{"formula": "β-lutetium pyrosilicate(1 1 0) surface", "case": "d_slab = 10.6 Å", "xc": "HSE06@PBE", "theoretical energy band gap [eV]": 5.93, "measured": "bulk Lu2Si2O7 (C2/m): optical gap = 7.15 eV (10 K, exciton peak in synchrotron VUV luminescence excitation)"}
{"formula": "Cs2FI", "sg": "R-3m", "case": "(11-20) surface, 4.8 Å film", "xc": "HSE06@PBE", "theoretical energy band gap [eV]": 4.46}
{"formula": "Mg3ZnO4", "sg": "Pm-3m, cubic", "xc": "hybrid DFT (HSE06)", "theoretical energy band gap [eV]": 4.14}
{"formula": "Mg2TiGeO6", "sg": "R3", "xc": "PBE+U", "theoretical energy band gap [eV]": 3.27}